First-principles data

| compound | space group | case | theory | remark | result | expt. |
|---|---|---|---|---|---|---|
| monoclinic Sr2MnTaO6 | P21/c | evaluated at temperature T = 600 K | r2SCAN+U | - | cubic anharmonicity of the forces at classical thermal amplitudes as a percentage of the harmonic term 20; percentage contribution of four-phonon processes to the scattering of heat-carrying phonons 18; percent of lattice heat conduction due to interband phonon tunneling 39 | - |
| Cd2GeAs4 | Pnma | - | r2SCAN | - | high-frequency relative permittivity 13.9; ε_ion 4.07; refractive index 3.73; birefringence 0.306; reflectivity below the band gap 0.333; electronic polarizability 33.6 Å³ per formula unit | - |
| Ba2La3Si3O12F | P63/m | at 600 K | r2SCAN | - | cutoff frequency for 50% of the phonon heat transport in 100 nm grains 45 cm-1; cutoff frequency for 90% of the phonon heat transport in 100 nm grains 211 cm-1 | - |
| Ti3O3N2 | Cmcm | holes | r2SCAN with spin–orbit coupling | - | S at carrier concentration 1e+18 cm⁻³ and T = 900 K 661 μV/K; S at carrier concentration 1e+19 cm⁻³ and T = 900 K 464 μV/K; S at carrier concentration 1e+20 cm⁻³ and T = 900 K 275 μV/K; S at carrier concentration 1e+21 cm⁻³ and T = 900 K 139 μV/K | - |
| hexagonal La2OSeF2 | P63/m | - | r2SCAN | - | high-frequency relative permittivity 4.42; ε_ion 11.1; refractive index 2.10; birefringence 0.164; reflectivity below the band gap 0.126; electronic polarizability 14.5 Å³ per formula unit | - |
| monoclinic LiAsSe2 | Cc | - | r2SCAN | - | mean polar LO phonon energy 30 meV | - |
| orthorhombic CrSi2 | Fddd | - | r2SCAN | without LO-TO splitting | highest-frequency Γ mode without LO–TO splitting 512 cm-1 | CrSi2 (P6422): highest zone-centre phonon 456 cm⁻¹ (single crystal, 295 K, circularly polarised Raman) |
| CuAl2-type AgIn2 | - | - | r2SCAN | - | phonon energy at which the cumulative resistivity at 77 K reaches 50% of its total 6.0 meV | - |
| MgCoSiO4 olivine | - | - | r2SCAN+U | - | square root of the per-axis mean-square displacement (MSD) of Mg at 298 K 0.073 Å; square root of the per-axis mean-square displacement (MSD) of Co at 298 K 0.071 Å; square root of the per-axis mean-square displacement (MSD) of Si at 298 K 0.060 Å; square root of the per-axis mean-square displacement (MSD) of O at 298 K 0.074 Å | - |
| orthorhombic SnB4S7 | Pmn21 | - | r2SCAN | - | cell volume per atom 16 Å³/atom | - |
| Ba2SnOF6 | Cc | - | r2SCAN | - | square root of the per-axis mean-square displacement (MSD) of Ba at 298 K 0.096 Å; square root of the per-axis mean-square displacement (MSD) of Sn at 298 K 0.080 Å; square root of the per-axis mean-square displacement (MSD) of O at 298 K 0.116 Å; square root of the per-axis mean-square displacement (MSD) of F at 298 K 0.125 Å | - |
| monoclinic Hf2TiS6 | C2/m | - | r2SCAN and r2SCAN+rVV10 | - | static relative permittivity 96 | - |
| La2AuP2O | C2/m | electrons | r2SCAN with spin–orbit coupling | The undoped crystal's own electrons and holes change the coefficient by 10 μV/K or more up to 10¹⁹ per cm³ at 300 K, up to 10²⁰ at 600 K and up to 10²⁰ at 900 K, and the second set's often at heavier doping and lower temperature too. Those values hang on the gap, and on giving electrons and holes the same relaxation time. r2SCAN usually makes a gap too narrow. HSE06 gives these bands a gap of 0.18 eV | S at carrier concentration 1e+18 cm⁻³ and T = 900 K -17 μV/K; S at carrier concentration 1e+19 cm⁻³ and T = 900 K -23 μV/K; S at carrier concentration 1e+20 cm⁻³ and T = 900 K -77 μV/K; S at carrier concentration 1e+21 cm⁻³ and T = 900 K -89 μV/K | - |
| orthorhombic ZnPdPt2O6 | Cmmm | - | r2SCAN | - | cell volume per atom 11 Å³/atom | - |
| monoclinic SrGaIrO5 | C2/c | - | r2SCAN and PBEsol+U | - | static relative permittivity 22 | - |
| triclinic As2Te2S | P-1 | n-type carriers | HSE06 with spin–orbit coupling | - | S at carrier concentration 1e+18 cm⁻³ and T = 300 K -471 μV/K; S at carrier concentration 1e+19 cm⁻³ and T = 300 K -279 μV/K; S at carrier concentration 1e+20 cm⁻³ and T = 300 K -125 μV/K; S at carrier concentration 1e+21 cm⁻³ and T = 300 K -22 μV/K | - |
| cubic PtIn6Ga2O8 | Fm-3m | - | r2SCAN | - | phonon free energy at 50 K 52 meV/atom; phonon free energy at 100 K 50 meV/atom; phonon free energy at 200 K 38 meV/atom; phonon free energy at 298 K 17 meV/atom; phonon free energy at 600 K -86 meV/atom; phonon free energy at 1000 K -280 meV/atom | - |
| monoclinic MnNb2S6 | C2/m | - | r2SCAN+rVV10 | - | average Mn vibrational frequency ωav 205 cm-1; average Nb vibrational frequency ωav 202 cm-1; average S vibrational frequency ωav 274 cm-1 | - |
| tetragonal AgMg2InSe4 | I-42m | - | r2SCAN and r2SCAN+rVV10 | signs depend on the cell's orientation | r63 (electronic contribution) 1.47 pm/V; r41 (electronic contribution) 1.51 pm/V | - |
| AlNbO4 | P2/c | holes | HSE06 with spin–orbit coupling | - | S at carrier concentration 1e+18 cm⁻³ and T = 300 K 689 μV/K; S at carrier concentration 1e+19 cm⁻³ and T = 300 K 491 μV/K; S at carrier concentration 1e+20 cm⁻³ and T = 300 K 298 μV/K; S at carrier concentration 1e+21 cm⁻³ and T = 300 K 128 μV/K | - |
| monoclinic Sr2Sb2O2Te3 | C2/m | n-type carriers | HSE06 with spin–orbit coupling | - | S at carrier concentration 1e+18 cm⁻³ and T = 600 K -528 μV/K; S at carrier concentration 1e+19 cm⁻³ and T = 600 K -415 μV/K; S at carrier concentration 1e+20 cm⁻³ and T = 600 K -225 μV/K; S at carrier concentration 1e+21 cm⁻³ and T = 600 K -90 μV/K | - |
| trigonal Mn4Ta2O9 | P-3c1 | evaluated at temperature T = 600 K | r2SCAN+U | - | cutoff frequency for 50% of the phonon heat transport in 100 nm grains 62 cm-1; cutoff frequency for 90% of the phonon heat transport in 100 nm grains 200 cm-1 | - |
| monoclinic AgMg2InS4 | Cm | - | r2SCAN | signs depend on the cell's orientation | piezoelectric coefficient d11 5.6 pC/N; piezoelectric coefficient d12 -4.2 pC/N; piezoelectric coefficient d13 0.5 pC/N; piezoelectric coefficient d15 19.5 pC/N; piezoelectric coefficient d24 -6.9 pC/N; piezoelectric coefficient d26 -7.3 pC/N | - |
| LiGaBr4 | P21/c | holes | r2SCAN with spin–orbit coupling | - | S at carrier concentration 1e+18 cm⁻³ and T = 600 K 728 μV/K; S at carrier concentration 1e+19 cm⁻³ and T = 600 K 530 μV/K; S at carrier concentration 1e+20 cm⁻³ and T = 600 K 333 μV/K; S at carrier concentration 1e+21 cm⁻³ and T = 600 K 148 μV/K | - |
| Rb2TiSi3O9 | P63/m | - | r2SCAN | - | square root of the per-axis mean-square displacement (MSD) of Rb at 0 K 0.050 Å; square root of the per-axis mean-square displacement (MSD) of Ti at 0 K 0.038 Å; square root of the per-axis mean-square displacement (MSD) of Si at 0 K 0.041 Å; square root of the per-axis mean-square displacement (MSD) of O at 0 K 0.059 Å | - |
| rhombohedral ZnSiF6 | R-3 | evaluated at temperature T = 600 K | r2SCAN | - | κL ∥ a (within one 100 nm grain) 2.1 W/m·K; phonon thermal conductivity in the b direction inside one 100 nm grain 2.1 W/m·K; lattice thermal conductivity κL of an individual 100 nm crystallite along the c axis 2.6 W/m·K | - |
| monoclinic Ba2Mo3O10 | C2/m | - | r2SCAN+U | - | frequency of the highest phonon mode 875 cm-1; mean phonon frequency 345 cm-1; equivalent Debye temperature for the first phonon frequency moment 661 K; largest gap in the phonon spectrum 9 cm-1; ZPE 64.1 meV/atom; constant-volume specific heat (Cv, 298 K) 0.400 J/g·K | - |
| monoclinic CuMgCoF6 | C2/c | evaluated at temperature T = 600 K | r2SCAN+U | - | phonon thermal conductivity (κph) 2.0 W/m·K; isotopically pure κph 2.0 W/m·K; lattice thermal conductivity at a crystallite size of 100 nm 1.9 W/m·K; lattice thermal diffusivity (D_lat) 0.56 mm²/s; isochoric heat capacity Cv 3.56 MJ/(m³ K); heat-capacity-weighted anharmonic linewidth (% of frequency) 7.4 | - |
| rhombohedral CaNiPd3O8 | R-3m | evaluated at temperature T = 300 K | r2SCAN+U | - | phonon thermal conductivity (κph) 19 W/m·K; isotopically pure κph 20 W/m·K; lattice thermal conductivity at a crystallite size of 100 nm 10 W/m·K; lattice thermal diffusivity (D_lat) 8.5 mm²/s; isochoric heat capacity Cv 2.28 MJ/(m³ K); heat-capacity-weighted anharmonic linewidth (% of frequency) 0.95 | - |
| orthorhombic Rb2AgBr3 | Pnma | - | HSE06 | - | high-frequency relative permittivity 2.92; refractive index 1.71; birefringence 0.030; reflectivity below the band gap 0.068; electronic polarizability 18.9 Å³ per formula unit | - |
| orthorhombic RuSbAs | Pmn21 | - | r2SCAN | signs depend on the cell's orientation | r13 (electronic contribution) -1.49 pm/V; r33 (electronic contribution) -1.44 pm/V; r51 (electronic contribution) -1.07 pm/V; r23 (electronic contribution) -0.37 pm/V; r42 (electronic contribution) -0.31 pm/V | - |
| triclinic Fe10O11 | P-1 | - | r2SCAN+U | - | constant-volume specific heat (Cv, 298 K) 0.590 J/g·K | - |